First-principles data

HSE run on InSbSe3 (R3m) finished: calculated least direct gap = 0.76 eV, calculated band gap with spin-orbit coupling = 0.59 eV [measured: InSbSe3 (Pnma): band gap 0.92 eV (optical measurement)]
HSE run on Be2C (Fm-3m) finished: calculated least direct gap = 5.14 eV
HSE run on Al(IO3)3 (P63) finished: calculated least direct gap = 5.04 eV, calculated band gap with spin-orbit coupling = 4.85 eV
HSE run on As2Ge2Te5 (P-3m1) finished: calculated least direct gap = 0.53 eV
HSE run on AgInMg2Se4 (Pmn2_1) finished: calculated least direct gap = 2.24 eV, calculated band gap with spin-orbit coupling = 2.15 eV, density = 4.46 g/cm³, energy above competing phases = 5 meV/atom
HSE run on O7Pr3Sb (Cmcm) (remark: 4f levels left out) finished: calculated least direct gap = 4.91 eV
HSE run on BiO4Sc (P2/c) finished: calculated least direct gap = 2.65 eV
HSE run on B2Ba3O12Ti3 (P-62m) finished: calculated least direct gap = 4.17 eV, density = 5.03 g/cm³, energy above competing phases = 21 meV/atom
HSE run on Na2S2Zn (Ibam) finished: calculated least direct gap = 3.57 eV
HSE run on BaCaMg2P2F2 (P4/nmm) finished: calculated least direct gap = 2.30 eV, calculated band gap with spin-orbit coupling = 2.27 eV
HSE run on Li2ZnGeO4 (Pc) finished: calculated least direct gap = 5.09 eV
HSE run on Ba3CdO9Ta2 (P-3m1) finished: calculated least direct gap = 5.32 eV, calculated band gap with spin-orbit coupling = 5.02 eV, density = 7.86 g/cm³, energy above competing phases = -43 meV/atom
HSE run on AlNO2Zn2 (Cmc2_1) finished: calculated least direct gap = 3.04 eV, density = 4.99 g/cm³, energy above competing phases = 53 meV/atom
HSE run on CaGeO5Sn (P-1) finished: calculated least direct gap = 4.54 eV
HSE run on Cl2F5Hg2Rb3 (I4/mmm) finished: calculated least direct gap = 4.08 eV, calculated band gap with spin-orbit coupling = 2.92 eV
HSE run on BiSe2 (C2/m) finished: calculated least direct gap = 1.22 eV, calculated band gap with spin-orbit coupling = 0.65 eV